Simulation summary

* orthorhombic palladium monosilicide: DFT (PBEsol) average DOS within approximately ±0.4 eV of the Fermi level 0.275 states/eV per atom
* FeNiPbZn [#99]: DFT (PBEsol) E_form 0.28 eV per atom
* antifluorite disodium oxide, +1.2% uniaxial strain along [111]: B3LYP calculated lowest direct bandgap 3.676 eV
* Ag9CuIn2Sn4 [#8]: MACE-MPA-0 (machine-learned potential) G_Hill 10.82 GPa, Young's modulus E in the Hill approximation 30.60 GPa, Hill-averaged Poisson ratio 0.414, isotropic aggregate VP 2.876 km s⁻¹, vt (polycrystal) 1.101 km s⁻¹, θD^el 136.4 K
* InGa2AsSb2 [Cm], +2.4% uniaxial strain along [100]: DFT (PBEsol) elastic strain energy 4.298 meV atom⁻¹, applied uniaxial stress (σ > 0 for tension) 2.067 GPa
* AuCu3-type In3Y: DFT (PBEsol) average volume per atom 23.8 Å³ per atom [measured: volume 24.33 Å³/atom (diffraction)]
* MnBr2, sheet: DFT (PBE) (remark: not the ground state) conduction band minimum below the vacuum level 4.42 eV
* SSeSn [#8], +1% uniaxial strain along [010]: PBE+D3(BJ) (remark: doubtful) hole effective mass (harmonic mean over directions) 0.835 m_0
* ordered GeS0.25Se0.75 [#123]: DFT (PBEsol) average volume per atom 20.9 Å³ per atom
* Ir2NiPtSi4 [#6]: r2SCAN meta-GGA E_form -0.69 eV per atom
* CLi4SrTe [#160]: DFT (PBE) (remark: without LO-TO splitting) highest phonon wavenumber at q = 0 (without LO–TO splitting) 490 cm⁻¹
* zinc-blende mercuric telluride: r2SCAN meta-GGA (remark: without LO-TO splitting) highest phonon wavenumber at q = 0 (without LO–TO splitting) 101 cm⁻¹ [measured: HgTe (zinc blende, F-43m): highest zone-centre phonon 116 cm⁻¹ (film, 1.5 K, resonant Raman scattering)]
* tantalum arsenide (TaAs) [#109], -1.5% biaxial strain in the (001) plane: DFT-LDA out-of-plane strain ε⊥ for the (001) orientation 1.733 %
* Cd3N [P6322]: r2SCAN+rVV10 average DOS within approximately ±0.2 eV of the Fermi level 0.321 states/eV per atom
* ordered Ge0.25Si0.75 [#156], -1.5% biaxial strain in the (0001) plane: DFT (PBE) average volume per atom 20.7 Å³ per atom
* In9La2Sc [#164], +3% biaxial strain in the (0001) plane: DFT (PBEsol) out-of-plane strain ε⊥ for the (0001) orientation -2.385 %
* IrMn [#221]: BLYP magnetic moment 1.96 μB per atom
* TaTiN2 [Imm2], +1% biaxial strain in the (010) plane: PET-OMat-S (machine-learned potential) elastic strain energy 4.259 meV atom⁻¹, mean biaxial stress (tension positive) 6.419 GPa
* GeSi2 [#12], +1.2% uniaxial strain along [100]: MACE-MPA-0 (machine-learned potential) elastic strain energy 1.274 meV atom⁻¹, applied uniaxial stress (σ > 0 for tension) 1.588 GPa
* AlC6Ta8Ti [#187], -1.2% biaxial strain in the (0001) plane: DFT (PBEsol) average volume per atom 12.6 Å³ per atom
* lead(II) telluride (PbTe), 2D sheet: DFT-LDA conduction band minimum below the vacuum level 3.54 eV
* calcite (calcium carbonate): DFT (PBE) static dielectric constant 8.5 [measured: static permittivity 8 (calcite, 300 K)]
* C2FeMg2Ni4Rh [#139]: DFT (PBEsol) electronic DOS g(EF) 0.598 states/eV per atom
* NbSi [#65]: DFT-LDA average volume per atom 15.2 Å³ per atom